- Na₂TaNbO₆ [P4/mmm]: HSE06@PBE computed lowest direct bandgap 3.889 eV
- GaScInN3 [P3m1]: DFT-LDA CBM effective mass 0.33 m0
- A15 V3Sn [Pm-3n]: DFT (PBE) atomic volume 15.3 A^3/atom; vs lab value: volume 14.99 Å³/atom (diffraction)
- Ti₃SiO₈ [Cmmm]: PBE0 computed lowest direct bandgap 3.871 eV
- Ru5Pt3Ag2 [Cmmm], +3% uniaxial strain along [100], other dimensions held: CHGNet 0.3.0 (machine-learned potential) strain energy 8.992 meV atom⁻¹, uniaxial stress (tension positive) 6.131 GPa
- ScCu₂InO₄ [C2/m]: DFT (PBEsol) unit-cell parameter a 11.56 Å, cell parameter along the b axis 3.253 Å, c-axis lattice parameter 5.665 Å, density 5.547 g cm⁻³, average nearest-neighbor distance 1.897 Å, cell angle beta (conventional cell) 99.58 °
- Ga₃P₂As [Cm]: DFT-LDA CBM effective mass 0.16 m0
- HfPdSi [Pnma]: PET-OMat-S (machine-learned potential) enthalpy of formation -0.94 eV atom⁻¹
- GaAlPSb [I212121], +5.4% shear strain between [100] and [001]: DFT (PBE) CBM effective mass 0.08 m0
- PdPtTe₂ [P-3m1]: DFT (r2SCAN) enthalpy of formation -0.30 eV atom⁻¹
- Sr₂SnTiO₆ [P4/mmm], initially P4mm: DFT (PBE) atomic volume 13.2 A^3/atom
- Hg₆S₃Te₂Se [P31m]: PET-OMAD-S (machine-learned potential) atomic volume 28.9 A^3/atom
- Fe₇CoCr₄O₁₆ [P-4m2]: DFT (r2SCAN) maximum site-projected spin moment 3.980 Bohr magnetons
- CaZnO₂ [Cmmm]: rigid-ion Morse (force field) wavenumber of the lowest-lying optical phonon at the Brillouin zone centre (negative if imaginary) 30.68 cm⁻¹
- Nb3InN4 [Pm-3m]: MACE-MPA-0 (machine-learned potential) bulk elastic modulus 292 GPa
- TiPtSi₄ [Amm2]: DFT (r2SCAN) (remark: doubtful: it includes the strain energy of another functional's geometry) enthalpy of formation -0.14 eV atom⁻¹
- SnGe [P6₃mc], -1.6% uniaxial deformation along [11-20]: DFT (PBE) (remark: without LO-TO splitting) highest phonon wavenumber at q = 0 (without LO–TO splitting) 225 cm⁻¹
- SrCr₂As₂O₈ [P1]: PBE+U magnetization M 0.61 Bohr magnetons per atom
- LiAsZr2O6 [P4/mmm]: WC computed energy gap 0.43 eV
- Ge5SiN8 [R-3m]: DFT (r2SCAN) computed lowest direct bandgap 2.687 eV
- alpha-MnTe [P63/mmc]: RPBE maximum site-projected spin moment 4.194 Bohr magnetons; vs lab value: ordered moment 5 μB (NiAs type, for Mn)
- zinc-blende InP [F-43m], +2% biaxial strain in the (001) plane, other dimensions held: GFN1-xTB (tight binding) strain energy 9.256 meV atom⁻¹, average in-plane stress (σxx + σyy)/2 (tensile > 0) 2.653 GPa
- Ga2AlN3 [P3m1], +1.5% uniaxial strain along [11-20]: DFT-LDA wavenumber of the lowest-lying optical phonon at the Brillouin zone centre (negative if imaginary) 121.9 cm⁻¹, mean electronic dielectric constant ε∞ 5.286, long-wavelength refractive index n∞ averaged over polarisation directions 2.299
- ZnSnBi2 [R3m]: DFT (PBEsol) unit-cell parameter a 4.590 Å, c-axis lattice parameter 22.11 Å, density 7.433 g cm⁻³, average nearest-neighbor distance 2.767 Å
- YSc2InN4 [I-4m2]: vdW-DF computed energy gap 0.89 eV
- cubic Cs3AlF6 [Fm-3m], -1% uniaxial strain along [111]: hybrid DFT (HSE06) computed energy gap 8.73 eV
- YGaAl₂N₄ [Pm]: MACE-MPA-0 (machine-learned potential) atomic volume 12.7 A^3/atom
- HfZr₂S₆ [P-3m1], -2.4% isotropic strain within the (10-10) plane: PET-MAD-S 1.6 (machine-learned potential) strain energy 10.58 meV atom⁻¹, average in-plane stress (σxx + σyy)/2 (tensile > 0) -3.802 GPa
- PbSrHfSnO6 [P4/mmm]: HSE06@PBE computed lowest direct bandgap 4.140 eV
- AuGaAsCl [I212121]: hybrid DFT (HSE06) computed lowest direct bandgap 1.464 eV
- SnSi₄C₅ [I-4], 6 GPa: DFT (PBEsol) atomic volume 11.0 A^3/atom
- Mn3Fe3Sn2 [P-6m2], +1% biaxial strain in the (0001) plane: LAK density of states within about 0.2 eV of the Fermi energy 0.731 states/eV per atom, degree of spin polarisation around EF -39.33 %, maximum site-projected spin moment 3.240 Bohr magnetons